DFT results

tetragonal Ge₂SnTiO₆ (P4/mmm, #123); DFT-HSE06; calculated band gap 2.80 eV
monoclinic KCsH₄SO₅ (Cm, #8); MACE-MPA-0 (machine-learned potential); lowest optical phonon at the zone centre (negative if imaginary) 49.09 cm⁻¹
rhombohedral NbTaKNaO₆ (R3, #146); DFT-PBEsol; mean electron effective mass 3.40 m_e
2H-SiC (P63mc); PET-OMat-S (machine-learned potential); volume 10.5 Å³/atom; vs measured: volume 10.34 Å³/atom (diffraction)
alpha-cristobalite SiO2 (P41212), +3% biaxial strain in the (110) plane; GLLB-SC; calculated smallest direct gap 10.01 eV; vs measured: unstrained SiO2 (P42/mnm): optical gap 8.75 eV (single crystal, 290 K, optical absorption threshold)
Tl2MnC2O6 (R-3); DFT-r2SCAN; largest spin moment on one atom 4.580 μB
ScGaAlInO6 (R3), -0.75% uniaxial strain along [0001]; DFT (LDA); lattice constant a 5.124 Å; lattice constant c 13.49 Å; density 5.722 g/cm³; mean distance to the nearest neighbour 1.943 Å; shortest distance from O to its first shell of neighbours 1.898 Å; longest distance from O to its first shell of neighbours 2.269 Å
AuCuV2Te4 (P-6m2); PET-OMat-S (machine-learned potential); bulk modulus 44 GPa
trigonal GaB₂P₃ (P3m1, #156); MACE-MPA-0 (machine-learned potential); formation energy -0.19 eV/atom
monoclinic AlBP₂ (C2/m, #12); DFT-PBEsol; formation energy -0.07 eV/atom
tetragonal Ti₃CaO₆ (P4/mmm, #123); MACE-MPA-0 (machine-learned potential); lowest optical phonon at the zone centre (negative if imaginary) -191.9 cm⁻¹
monoclinic K₃Rb₂Cl₅ (C2/m, #12), +2.4% (010) biaxial strain; SevenNet-0 (machine-learned potential); energy relative to the unstrained cell 2.302 meV/atom; mean in-plane stress, positive in tension 0.474 GPa
orthorhombic GeZnO₂ (Pmc2₁, #26); r2SCAN+rVV10 (remark: doubtful: it includes the strain energy of another functional's geometry); formation energy -1.43 eV/atom
tetragonal Ba₂FeTaO₆ (barium iron tantalate) (P4/mmm, #123), -3% equibiaxial strain in (001), other strain components zero; DFT-PBE (remark: not the ground state); density of states within about 0.2 eV of the Fermi level 0.222 states/eV per atom; spin polarisation near the Fermi level -51.27 %; largest spin moment on one atom 3.198 μB; energy relative to the unstrained cell 31.93 meV/atom; mean in-plane stress, positive in tension -12.82 GPa
CaH₄ZnO₄, freestanding sheet, isotropic in-plane strain of +0.5%; WC; electron affinity 1.45 eV
monoclinic Co₃Fe₄Mn (Pm, #6); DFT-PBE; density of states within about 0.2 eV of the Fermi level 0.860 states/eV per atom; spin polarisation near the Fermi level 2.79 %; largest spin moment on one atom 2.594 μB
monoclinic V₃MoO₈ (C2/m, #12); DFT-r2SCAN; formation energy -2.50 eV/atom
triclinic Mn₃Na₂O₇ (P1̄, #2); PBE+U; net magnetic moment 0.75 μB/atom
SrPbZrRuO6 (I-4); MACE-MPA-0 (machine-learned potential); formation energy -2.26 eV/atom
Mn2Fe2Co10NiPd (I4/mmm), -2% biaxial strain in the (001) plane; MACE-MPA-0 (machine-learned potential); energy relative to the unstrained cell 4.042 meV/atom; mean in-plane stress, positive in tension -2.931 GPa
Al2NP (P3m1), +2.4% biaxial strain in the (0001) plane; PET-OMat-S (machine-learned potential); energy relative to the unstrained cell 10.63 meV/atom; mean in-plane stress, positive in tension 4.511 GPa
monoclinic MoW₃S₂Se₆ (Pm, #6); GFN1-xTB (tight binding); volume 18.5 Å³/atom
InGaAl2Sb4 (Pmm2), at 4 GPa; r2SCAN+D4; hole mass (harmonic mean over directions) 0.162 m_e
monoclinic Pt₆Mo₂W (C2/m, #12), uniaxial strain ∥ [001]: -2.4%; DFT-PBEsol; volume 14.7 Å³/atom